Q: What does hybrid DFT (HSE06) give for NaLi2Au3C6 (space group R32) (remark: doubtful: it includes the strain energy of another functional's geometry)?
A: The energy of mixing ΔE_mix (reference states: LiAuC2 and NaAuC2, both in space group P-6m2) is 3.240 meV/atom.

Q: What does DFT (r2SCAN) give for IrAg2Cu3 (space group P2/m)?
A: The formation enthalpy is 0.2 eV/atom.

Q: What does hybrid DFT (HSE06) give for YAgSSe (space group Cmm2)?
A: The lattice constant a is 9.181 angstrom, the b-axis lattice constant is 9.696 angstrom, the unit cell dimension c is 4.173 angstrom, the D_calc is 5.504 g/cm3 and the mean distance to the closest neighbouring atom is 2.682 angstrom.

Task: estimate the DFT (r2SCAN) result for silicon (space group C2/m) (P = 1 GPa).
Answer: longest Si–neighbour distance in the first coordination sphere 2.405 angstrom and volumetric change -1.100 %

Q: What does PBEsol+SOC give for Ir4Co (space group I4/m)?
A: The net magnetization is 0.3 Bohr magnetons per atom.

Task: estimate the SCAN+rVV10 result for Cu2CdGeS2Se2 (space group Fmm2) (-1.2% isotropic strain within the (001) plane).
Answer: theoretical VBM–CBM gap 0.4 eV

Q: What does DFT (PBEsol) give for CuGeAsSe (space group R3m)?
A: The density of states N(E) averaged over approximately EF ± 0.2 eV is 0.165 states/eV per atom, the mean Fermi speed is 4.401 10⁵ m/s, the Voigt–Reuss–Hill shear modulus is 28.12 GPa, the VRH-averaged elastic modulus E is 74.66 GPa, the c11 is 109.5 GPa and the c12 is 61.48 GPa.

Task: estimate the DFT (r2SCAN) result for Ti3VRh2Pt2 (space group Fmmm) (remark: not the ground state; doubtful).
Answer: density of states N(E) averaged over approximately EF ± 0.4 eV 1.050 states/eV per atom, maximum zone-centre phonon frequency ω_max of the modelled cell 307.9 1/cm and energy of mixing ΔE_mix (reference states: V2RhPt and Ti2RhPt, both in space group P4/mmm) 20.08 meV/atom

Task: estimate the r2SCANh result for Mg5ZnTe6 (space group P31m) (remark: doubtful: it includes the strain energy of another functional's geometry).
Answer: energy of mixing ΔE_mix (reference states: ZnTe and MgTe, both in space group P63mc) 6.832 meV/atom

Q: What does DFT (r2SCAN) give for paramelaconite (Cu4O3)?
A: The net magnetization is 0.3 Bohr magnetons per atom.

Q: What does DFT (r2SCAN) give for Ga2Al3Bi5 (space group I-4m2)?
A: The formation enthalpy is 0.0 eV/atom.

As measured, Bi1.5In0.5Se3 (alloy, R-3m) has a band gap of 0.6 eV (film, optical).
Q: What does HSE06+D3(BJ) give for Bi3InSe6 (space group R3m)?
A: The theoretical VBM–CBM gap is 0.8 eV.

Q: What does LAK give for Ba3HfZr2O9 (space group P-3m1)?
A: The theoretical VBM–CBM gap is 4.0 eV.

Q: What does DFT (r2SCAN) give for RbK3Tl2I6 (space group C2)?
A: The ε∞ (isotropic average) is 3.396 and the static refractive index n(0) averaged over directions is 1.843.

Task: estimate the AM05 result for ZrSiC2 (space group P3m1) (+1.2% isotropic strain within the (0001) plane).
Answer: energy relative to the unstrained structure 2.225 meV/atom and average in-plane stress (tensile positive) 2.335 GPa

Task: estimate the MS-B86bl result for NiCo2SiGe (space group P-6m2) (P = 12 GPa).
Answer: V/N 11 Å³/atom

Task: estimate the hybrid DFT (HSE06) result for Ag2In3Al3 (space group R32) (remark: doubtful: it relaxed to a cell whose proportions differ from the given one's by over 8%).
Answer: formation enthalpy 0.1 eV/atom

Task: estimate the rVV10 result for TaTiCo (space group Ima2).
Answer: density of states N(E) averaged over approximately EF ± 0.4 eV 1.268 states/eV per atom and energy of mixing ΔE_mix (reference states: Ta2Co and Ti2Co, both in space group I4/mcm) 15.61 meV/atom

Task: estimate the vdW-DF3-opt2 result for VNi2Si3 (space group P-4m2).
Answer: V/N 13 Å³/atom

When unstrained MgTiO3 (R-3) is measured, the highest zone-centre phonon is 714 cm⁻¹ (powder, 293 K, Raman spectroscopy).
Task: estimate the DFT (r2SCAN) result for LiNbO3-type magnesium titanate (+1% isotropic strain within the (10-10) plane) (remark: without LO-TO splitting).
Answer: highest optical phonon frequency at Γ 790 1/cm

Q: What does r2SCAN+D4 give for PSF3 (space group Pmn21)?
A: The hole eff. mass (directional harmonic avg.) is 2.060 m₀.

Q: What does DFT (PBEsol) give for CaO3 (space group Aea2)?
A: The lowest optical phonon frequency at Γ (imaginary shown as negative) is 88.83 1/cm, the ε∞ (isotropic average) is 3.281 and the static refractive index n(0) averaged over directions is 1.811.

Experiment gives ZnS (8-layer polytype, P63mc) a volume of 19.71 Å³/atom (diffraction).
Task: estimate the PET-OMAD-S (machine-learned potential) result for zinc sulfide (space group P3m1).
Answer: V/N 19 Å³/atom

Q: What does BLYP give for NaCu2VSe4 (space group P-42m)?
A: The lowest optical phonon frequency at Γ (imaginary shown as negative) is 58.74 1/cm.